## Zr5SSe9 [P3m1, No. 156], -1% biaxial strain in the (0001) plane
HSEsol results
computed E_g: 0.76 eV

## MoRbBr6 [R-3m, No. 166]
MS0 results
remark: doubtful: it includes the strain energy of another functional's geometry
heat of formation: -0.92 eV atom⁻¹

## Fe6CoNi5 [P2/m], at 9 GPa
MS1 results
net spin moment: 1.73 μB/atom

## Ca5In [C2/m]
HSEsol results
computed E_g: 0.00 eV

## Sn6N6TeS2 [P-31m, No. 162]
r2SCAN results
heat of formation: 0.25 eV atom⁻¹

## Pd5Ni5Ta2 [Pmmm, No. 47], -3% uniaxial strain along [010]
BEEF-vdW results
N(E) within ~0.4 eV of E_F: 0.786 states/eV per atom
strain energy per atom: 6.122 meV per atom
uniaxial stress σ (positive in tension): -4.508 GPa

## orthorhombic inverse perovskite Ca3SiO [Pnma, No. 62], at 4.5 GPa
GW (G0W0@HSE06) results
computed E_g (direct): 0.790 eV
measured: Ca3SiO (Pnma) at ambient pressure: band gap 0.87 eV (powder, diffuse reflectance)

## C4H10N2O4 [Pccn], -1% biaxial strain in the (010) plane
HSE06+D3(BJ) results
m_e*: 2.95 m_0